Computed values

N12-SX run on Na2AgCl3 (space group I4/mmm), (001) surface, 8.3 Å film finished: calculated lowest direct bandgap = 4.812 eV
HSEsol run on HfZr2S6 (space group P-31m), sheet, 3 layers finished: calculated lowest direct bandgap = 2.355 eV
HSE03 run on orthorhombic MgZnS2 (110) surface (space group Pmn21), 10.1 Å thin film finished: calculated lowest direct bandgap = 3.652 eV
HISS run on orthorhombic CdHg2S3 (100) surface (space group Imm2), 12.4 Å thin film finished: calculated lowest direct bandgap = 1.929 eV
PBEsol run on orthorhombic InAlS2 (010) surface (space group Ima2), 13.5 Å thin film finished: calculated lowest direct bandgap = 1.291 eV
HSE06 run on tetragonal Rh2WO6 (001) surface (space group P42/mnm), 9.0 Å thin film finished: calculated lowest direct bandgap = 0.913 eV
HSE06 run on orthorhombic HgZn2S3 (010) surface (space group Fdd2), 5.9 Å thin film finished: calculated lowest direct bandgap = 2.840 eV
sX-LDA run on tetragonal Pb3Sn2S3Se2 (110) surface (space group I4mm), 11.8 Å thin film finished: calculated lowest direct bandgap = 1.411 eV
r2SCAN+D3(BJ) run on Sn4PtS10 (space group C2/m) finished: calculated lowest direct bandgap = 1.851 eV
PBEsol run on CsBi2F7, (100) film, about 7 Å thick (on the ordered crystal's own axes), with Cl for the outermost F finished: calculated lowest direct bandgap = 3.527 eV
GAM run on hexagonal KSrBi (space group P63/mmc) finished: calculated lowest direct bandgap = 0.811 eV
PBEsol run on BaInTaO5, film with its surfaces parallel to the (110) planes, film thickness ~11 Å, plane indexed on the ordered lattice, Ca replacing the outermost Ba atoms finished: calculated lowest direct bandgap = 2.721 eV
PBEsol run on monoclinic Ba2CaB2S6 (space group C2/m) finished: calculated lowest direct bandgap = 1.981 eV
HSE06 run on orthorhombic Mg2GeO4 (magnesium orthogermanate) (space group Pbam), (110)-oriented surface, 8.9 Å thin film finished: calculated lowest direct bandgap = 3.117 eV; vs lab value: Mg2GeO4 (spinel, Fd-3m): optical gap 5.1 eV (film, spectroscopic ellipsometry)
HSE06 run on chalcopyrite zinc tin nitride (space group I-42d) finished: calculated lowest direct bandgap = 1.231 eV
HSE06 run on Mg2TaN3, film with its surfaces parallel to the (100) planes, ~10 Å thick ({11-20} of the parent hexagonal lattice), outermost Mg replaced by Ca finished: calculated lowest direct bandgap = 2.662 eV
HSE06 run on rhombohedral Ba2PI (11-20) surface (space group R-3m), 7.0 Å thin film finished: calculated lowest direct bandgap = 1.301 eV
HSE06 run on KLiS, film with its surfaces parallel to the (100) planes, thickness of about 13 Å, with substitution of the outermost K by Rb finished: calculated lowest direct bandgap = 3.262 eV
PBEsol run on monoclinic Mg2Cd2S3Se (010) surface (space group Cm), 4.1 Å thin film finished: calculated lowest direct bandgap = 2.763 eV
HSE12s+SOC run on Ga2AsBi (space group I-42d), (110) surface, 10.6 Å film finished: calculated lowest direct bandgap = 0.778 eV
HSE06 run on Ga2STe2 (space group Imm2) finished: calculated lowest direct bandgap = 2.407 eV
sX-LDA run on CsAg3Se2 (space group C2/m), (100) surface, 22.8 Å film finished: calculated lowest direct bandgap = 0.793 eV
HSE12s+SOC run on In4AlP2Sb3 (space group C2), (100) surface, 19.5 Å film finished: calculated lowest direct bandgap = 1.326 eV
HSE12s run on tetragonal Sr2TiO3F2 (space group P4/nmm) finished: calculated lowest direct bandgap = 5.142 eV, reciprocal of the direction-averaged inverse hole effective mass = 1.368 m_e
r2SCAN+D3(BJ) run on monoclinic WMoSe2Te2 (space group Cm), atomically thin sheet, 3L finished: calculated lowest direct bandgap = 1.087 eV
HSE06 run on monoclinic Ga4Al2AsSb5 (space group C2) finished: calculated lowest direct bandgap = 1.126 eV
HISS run on tetragonal Mg3ZnO4 (100) surface (space group P4/nmm), 4.5 Å thin film finished: calculated lowest direct bandgap = 2.459 eV
r²SCAN run on rhombohedral KBiSe2 (11-20) surface (space group R3m), 4.2 Å thin film finished: calculated lowest direct bandgap = 2.492 eV; vs lab value: bulk KBiSe2 (alloy, Fm-3m): band gap 0.84 eV (diffuse reflectance)
r2SCAN+D3(BJ)-ATM+SOC run on monoclinic Ga2SSeTe (010) surface (space group Cm), 9.7 Å thin film finished: calculated lowest direct bandgap = 2.007 eV
HSE06 run on cubic Cs2KRhF6 (110) surface (space group Fm-3m), 6.4 Å thin film finished: calculated lowest direct bandgap = 4.389 eV
HSE06 run on monoclinic GeO2 (germanium(IV) oxide) (space group Cc), (010)-oriented surface, 13.4 Å thin film (remark: doubtful: the cells may differ in a second way, such as a distortion that only some of them made, so their differences needn't come from the stated change) finished: calculated lowest direct bandgap = 4.218 eV; vs lab value: bulk GeO2 (rutile, P42/mnm): band gap 4.68 eV (10 K, optical absorption)
r²SCAN run on K3BiO4 (space group P-1), (010) surface, 12.3 Å film finished: calculated lowest direct bandgap = 1.819 eV